crystal & symmetry & system & theory & result & lab value \\
\hline
Ge5 Si2 Sn1 & Pmm2 & - & DFT (PBEsol) & density of electronic states g(E) within roughly 0.2 eV on either side of the Fermi level 0.020 states/eV per atom & - \\
Ba1 Ca1 Se4 Sr2 & Cmmm & biaxial ε$_{∥}$ = +0.75%, (010) plane & DFT (PBEsol) & volume 30 Å³/atom & - \\
CsRb2Au3P2 & R-3m & - & SCAN & enthalpy of formation -0.7 eV atom⁻¹ & - \\
Ag2 Bi2 K3 Rb1 & Pm & - & DFT-LDA & volume 33 Å³/atom & - \\
Al1 V2 Zn5 & C222 & - & DFT (PBEsol) & ρ 6.680 g/cm³; mean nearest-neighbour (NN) spacing 2.651 Å; lattice constant a 5.307 Å; b-axis length 8.045 Å; unit-cell parameter c 5.307 Å; average distance between Al and its 12 nearest neighbours 2.719 Å & - \\
KRhO2 & R3m & - & r2SCAN meta-GGA & effective mass of electrons 1.27 m_e & - \\
B4 Mo1 V1 & P6/mmm & - & PBEsol+DMFT & calculated energy gap 0.0 eV & - \\
hexagonal delafossite ScCuO$_{2}$ & - & -2% [1$\bar{1}$00] uniaxial strain & r2SCAN meta-GGA & volume 13 Å³/atom & unstrained ScCuO2 (P63/mmc): volume 12.79 Å³/atom (250 K, diffraction) \\